Simulation summary

[revPBE0] Cd2Hg2SeTe3 (space group Ima2) (remark: doubtful: it includes the strain energy of another functional's geometry): E − E(Amm2 ordering) = 8.124 meV/atom
[PBEsol] rhombohedral Cu3O2 (space group R-3m, rhombohedral): net magnetic moment μ = 0.09 μ_B/atom
[HSE06+D3(BJ)] trigonal Sn2HfS6 (space group P-31m, trigonal): calculated electronic band gap = 1.54 eV
[HSE06] Mg2HgZnS4 (space group I-42m): ΔH_f = -1.06 eV per atom
[revTPSS] tetragonal RhIr2Cr (space group P4/mmm, tetragonal): D(E) averaged from about 0.2 eV below to about 0.2 eV above E_F = 0.769 states/eV per atom, average electron speed at the Fermi level = 5.311 10⁵ m/s, spin polarisation in the vicinity of the Fermi level = 41.29 %, maximum local spin moment = 1.955 μB
[PBEsol] tetragonal NiPt2Co3Pd2 (space group I-4m2, tetragonal), +0.75% biaxial strain in the (100) plane: net magnetic moment μ = 0.97 μ_B/atom
[LDA] monoclinic PtCo3Ge4 (space group C2/m, monoclinic) (remark: doubtful: it includes the strain energy of another functional's geometry): ΔH_f = -0.33 eV per atom
[PET-OMAD-S (machine-learned potential)] monoclinic Co2CuFeLa4Ge8 (space group Cm, monoclinic), -1.5% biaxial strain in the (001) plane: E_strain = 3.504 meV/atom, avg. in-plane stress (+ = tension) = -1.973 GPa
[r²SCAN-L] TiMo2Ni (space group R-3m): calculated electronic band gap = 0.00 eV
[HSE12s] rhombohedral ordered CdS0.5Se0.5 (space group R-3m, rhombohedral), +4.5% shear strain between [1-100] and [11-20]: calculated electronic band gap = 0.56 eV
[MACE-MPA-0 (machine-learned potential)] Ag3AuO6 (space group P1): ΔH_f = -0.12 eV per atom
[r2SCAN] Cd3In2Al (space group Cmmm), -3.6% biaxial strain in the (001) plane (remark: doubtful): E_strain = 16.12 meV/atom
[PET-MAD-S 1.6 (machine-learned potential)] V3Ag (space group Pm-3m), at 5 GPa: mean atomic volume = 14.0 Å^3/atom
[GFN1-xTB (tight binding)] NbS2, two-dimensional crystal, -1% uniaxial strain in its plane, at right angles to a shortest lattice vector: D(E) averaged from about 0.2 eV below to about 0.2 eV above E_F = 1.152 states/eV per atom, E_strain = 0.250 meV/atom, uniaxial stress (tension positive) = -0.409 N/m
[HSE03] HfZrIr2Co2In2 (space group P-4m2): net magnetic moment μ = 0.26 μ_B/atom
[r²SCAN+D3(BJ)] monoclinic C5H4Cl2OS2 (space group C2/c, monoclinic): electron band mass = 1.62 m_e
[HSE06] NaSbTe2 (space group R3m): calculated electronic band gap = 0.88 eV [expt.: NaSbTe2 (alloy, Fm-3m): band gap = 0.47 eV]
[r²SCAN+rVV10] rock-salt GeSe (space group Fm-3m, cubic): ΔH_f = -0.17 eV per atom [expt.: GeSe (Pnma): formation enthalpy = -50.3 kJ/mol (298.15 K, fluorine combustion calorimetry)]
[LDA] tetragonal ordered Zr0.8Ti0.2Mg (space group P4/mmm, tetragonal) (remark: doubtful: it includes the strain energy of another functional's geometry): ΔH_f = 0.16 eV per atom
[rev-vdW-DF2] hexagonal HfSSe (space group P63mc, hexagonal): hole effective mass m_h* harmonically averaged over directions = 0.303 m_e, modulus of rigidity (Hill average) = 22.14 GPa, VRH-averaged elastic modulus E = 55.06 GPa, second-order elastic constant C11 = 128.2 GPa, second-order elastic constant C12 = 26.25 GPa
[rVV10] monoclinic C3Cl3N3 (space group C2/c, monoclinic), at 4 GPa: hole effective mass m_h* harmonically averaged over directions = 1.343 m_e
[r²SCAN+D4] rhombohedral Hg2CdS2Se (space group R3m, rhombohedral), -1.5% biaxial strain in the (0001) plane: mean atomic volume = 26.3 Å^3/atom
[PET-MAD-S 1.6 (machine-learned potential)] tetragonal InBaSiF (space group P4/nmm, tetragonal): ΔH_f = -1.73 eV per atom
[r2SCAN] orthorhombic PdZn3Au10W2 (space group Amm2, orthorhombic), -0.5% biaxial strain in the (001) plane: largest Au–ligand distance in the first coordination shell = 3.032 Å, out-of-plane strain normal to (001) = 0.712 %